tetragonal boropollucite CsSi2BO6: theory against experiment

### Volume
| source | value | notes |
|---|---|---|
| DFT (r2SCAN) | 13.78 Å³/atom | calculated |
| lab | 13.66 Å³/atom | diffraction |